DFT results

Calculations on Hg₃Se₂Sn₃Te₄ (space group C2/m, monoclinic) (ordered C2/m structure with 33% unlike-atom pairs) with PET-OMAD-S (machine-learned potential) yield a ΔEf of -0.22 eV per atom.

Calculations on Ag₃Ba₃Cd₂Ge₆In (space group F222, orthorhombic) (under +3.38% shear between [010] and [100]) with GGA-PBEsol yield a density of electronic states g(E) within roughly 0.4 eV on either side of the Fermi level of 0.270 states/eV per atom, a strain energy per atom of 3.579 meV/atom and a shear stress of 1.457 GPa.

Calculations on LaAlC (space group Cmcm) with HISS yield a density of electronic states g(E) within roughly 0.2 eV on either side of the Fermi level of 0.115 states/eV per atom.

Calculations on C₅H₁₃Cl₃N₂Zn (space group P2₁, monoclinic) (external pressure of 6 GPa) with rVV10 yield a volume per atom of 8.8 Å³/atom. As measured, C5H13Cl3N2Zn (P21) at ambient pressure has a volume of 11.21 Å³/atom (293 K, diffraction).

With GGA-PBEsol, we obtain for CoLi₂Mn (space group P4/mmm, tetragonal) (remark: without LO-TO splitting) a top zone-centre optical mode of 512 1/cm.

Calculations on CdInSbTe (space group R3m, rhombohedral) with HSE yield a calculated energy gap of 0.76 eV.

With r2SCAN+rVV10, we obtain for BiSb₃Ti₂ (space group Fmm2, orthorhombic) a density of electronic states g(E) within roughly 0.2 eV on either side of the Fermi level of 0.312 states/eV per atom.

With AM05, we obtain for Ga₂MgTe₄ (space group I422, tetragonal) (external pressure of 2 GPa) a density of electronic states g(E) within roughly 0.2 eV on either side of the Fermi level of 0.091 states/eV per atom.

With GGA-PBEsol, we obtain for Co₃CuPt₂ (space group C2/m, monoclinic) a volume per atom of 12.3 Å³/atom.

Calculations on LaPd6Pb (space group P4/mmm) with MACE-MPA-0 (machine-learned potential) yield a minimum optical phonon frequency ω_min at the Γ point (imaginary modes negative) of 68.79 1/cm.

With HSE06+BSE, we obtain for InTaO4 (space group Cmcm) (-0.8% biaxial strain in the (001) plane) a binding energy of the lowest zero-momentum exciton of 0.529 eV and a refractive index n at 589 nm with electron-hole interaction of 1.965.

Calculations on AsHgSb (space group P3m1, trigonal) (ε_biax = +1% in the (0001) plane) with r²SCAN yield an out-of-plane strain ε⊥ for the (0001) orientation of -1.848 %.

With PET-OMat-S (machine-learned potential), we obtain for Ge₄NbRu₅ (space group P4/mmm, tetragonal) a polycrystalline shear modulus in the Voigt-Reuss-Hill approximation of 69.10 GPa, an E_Hill of 186.7 GPa, a C11 of 353.9 GPa, a C12 of 122.8 GPa, a C13 of 143.4 GPa and a C33 of 353.8 GPa.

Calculations on Cs2CrClBr5 (space group I4mm) (+2.4% biaxial strain in the (001) plane) with GGA-PBEsol yield a density of electronic states g(E) within roughly 0.2 eV on either side of the Fermi level of 1.121 states/eV per atom, a spin polarization near EF of 71.90 %, a maximum site-projected spin moment of 2.075 μ_B, a strain energy per atom of 1.321 meV/atom and an average of the two in-plane principal stresses (tension taken as positive) of 0.212 GPa.

Calculations on ordered Zr₀.₅Ti₀.₅S₃ (space group P1̄, triclinic) with HSE06+D3(BJ) yield a ΔEf of -1.41 eV per atom.

With LDA, we obtain for Ag₃MnZn₄ (space group P4/mmm, tetragonal) a magnetic moment per atom of 0.33 μB per atom.